Calculated properties

rev-vdW-DF2 gives Ti substituting for Ta (site 1 of 2) in Ta2MoAlN2 [P21/m] (1 in 8) a DOS near E_F (about ±0.4 eV) of 0.359 states/eV per atom.
optPBE-vdW predicts that the In_Ga defect (8-fold site) in Y₃Ir₂Ga₉ [C2/m] (1 in every 18 substituted) (remark: doubtful: it includes the strain energy of another functional's geometry) has a substitution energy E_sub of 0.6 eV.
DFT-PBEsol gives HfTiSn [P6₃/mmc] a volume of 20 A^3/atom.
DFT-r2SCAN gives the (10-10) surface of Ba2Au6Ge3 [P-62m] (20.5 Å film) an average nearest-neighbor distance of 2.690 Å, a film thickness measured between the outermost atomic centers of 18.55 Å and a min. internuclear distance of 2.516 Å.
HSE12 gives the Cd_Hg defect in Cu₂HgGeSe₂Te₂ [C2] (1 in every 4 substituted) a DOS near E_F (about ±0.4 eV) of 0.005 states/eV per atom.
MACE-MPA-0 (machine-learned potential) gives the neutral Y_Au defect (next to 4 Al, 5 Au and 1 Y) in YAu₈Al₄ [P1̄] (26-atom supercell, elemental reference states) a formation energy of -1.1 eV.
DFT-r2SCAN gives Pt₄Ag(101̄1) [R3̄m] (film 4.8 angstroms in thickness) a WF of 5.6 eV.
DFT-r2SCAN predicts that Y5SiSe5 [C2/m] has an a-axis length of 12.97 Å, a b-axis lattice constant of 5.763 Å, a cell parameter along the c axis of 8.159 Å, a crystal density of 4.977 g cm⁻³, an average nearest-neighbor distance of 2.852 Å and a β (conventional cell) of 108.4 deg.
As measured, Zr3Co (Cmcm) has a volume of 19.83 Å³/atom (diffraction). SevenNet-l3i5 (machine-learned potential) gives Zr₃Co [Cmcm] a volume of 20 A^3/atom.
DFT-PBEsol gives the neutral V_Ru defect (next to 1 Al and 7 Ti) in Ti₅Ru₆Al [Immm] (24-atom host supercell) a DOS near E_F (about ±0.4 eV) of 0.490 states/eV per atom.
DFT-PBEsol gives Cd substituting for Si in akimotoite (MgSiO3) [R-3] (1 in 8) a total magnetic moment per cell of 2 μ_B and a highest spin moment of any atom of 0.241 μ_B.
DFT-r2SCAN gives BaAu₃Ga₂ [P6/mmm] (remark: doubtful) a DOS near E_F (about ±0.4 eV) of 0.501 states/eV per atom.
DFT (LDA) predicts that the Br_N defect in WC-type MoN (doped with 5.56% bromine) has a DOS near E_F (about ±0.4 eV) of 0.562 states/eV per atom.
DFT-r2SCAN predicts that a neutral Ni vacancy (site 2 of 3) in Ni6Sb [P4/mmm] (28-atom cell) has an average outward movement of the atoms coordinating the defect site of -0.039 Å and a max. displacement of host atoms of 0.052 Å.
DFT-HSE06 gives BaMgAu₂Zn₂(101̄0) [P3̄m1] (film 7.8 angstroms in thickness) a calculated band-gap energy of 0.0 eV.
DFT-r2SCAN predicts that PtNi₂Si₃(112̄0) [R3m] (film 3.7 angstroms in thickness) has a DOS near E_F (about ±0.2 eV) of 0.629 states/eV per atom.
DFT (LDA) predicts that the neutral V_Cd defect in ordered Cd₀.₂₅Zn₀.₇₅S₀.₇₅Se₀.₂₅ [P3m1] (32-atom supercell, elemental reference states) (remark: doubtful: it includes the strain energy of another functional's geometry) has a formation energy of 3.8 eV.
mBEEF gives AsP [C2/m] a DOS near E_F (about ±0.2 eV) of 0.136 states/eV per atom.
BEEF-vdW predicts that Zr₂Co₃Ni₃ [Pmmm] has a net magnetic moment μ of 0.3 μB per atom.
r²SCAN+rVV10 gives the Li_Ti defect (3-fold site) in epsilon-TiO (1 in every 18 substituted) a DOS near E_F (about ±0.4 eV) of 0.231 states/eV per atom.
DFT-PBEsol gives a (0001) film of Pd3Ni (about 9 Å thick, with Co for the outermost Pd) a DOS near E_F (about ±0.2 eV) of 1.346 states/eV per atom, a spin polarisation in the vicinity of the Fermi level of -71.73 % and a highest spin moment of any atom of 1.946 μ_B.
DFT-r2SCAN predicts that MgGa [P-1] has a DOS near E_F (about ±0.4 eV) of 0.290 states/eV per atom.
r²SCAN+rVV10 predicts that VCr₈(100) [I4/mmm] (film 12.7 angstroms in thickness) (remark: doubtful: it includes the strain energy of another functional's geometry) has a surface energy σ of 4.4 J m⁻².
DFT-PBEsol predicts that the neutral V_N defect (next to 6 Sc) in ordered Sc₀.₅In₀.₅N [Pmmm] (24-atom supercell, elemental reference states) has a formation energy of 4.3 eV.
optB88-vdW gives the (100) surface of RhPtNi2 [I-4m2] (7.3 Å film) (remark: doubtful: it includes the strain energy of another functional's geometry) a surface energy σ of 2.4 J m⁻².
DFT-r2SCAN gives SrW6S8 [R-3] (remark: doubtful: the cell's symmetry or starting geometry may have kept it from a lower structure) a DOS near E_F (about ±0.4 eV) of 0.478 states/eV per atom.
DFT-r2SCAN gives Ta₃WRu₂(001) [Imma] (film 6.7 angstroms in thickness) an average nearest-neighbor distance of 2.685 Å, a film thickness measured between the outermost atomic centers of 4.458 Å and a min. internuclear distance of 2.620 Å.
DFT-HSE06 gives an atomically thin sheet of SrGe₂I₆ [C2/m] (1 ML) a calculated band-gap energy of 3.1 eV.
DFT-PBEsol gives a (112̄0)-oriented slab of ordered Ga₀.₇₅Al₀.₂₅P₀.₂₅Sb₀.₇₅ (~8 Å thick, indexed on the ordered crystal's axes) an a-axis length of 7.263 Å, a b-axis lattice constant of 13.83 Å, an average nearest-neighbor distance of 2.512 Å and a height difference Δz between the highest and lowest atoms of 7.087 Å.
DFT-PBEsol gives the (001) surface of YbPdZn [Pnma] (11.7 Å film) a surface energy σ of 1.3 J m⁻².
optB88-vdW gives Y₆MnSn₂(101̄0) [P6̄2m] (film 7.0 angstroms in thickness) a WF of 2.7 eV.
DFT-r2SCAN gives Ag₃Cu₂ [R3̄m] a DOS near E_F (about ±0.4 eV) of 0.273 states/eV per atom.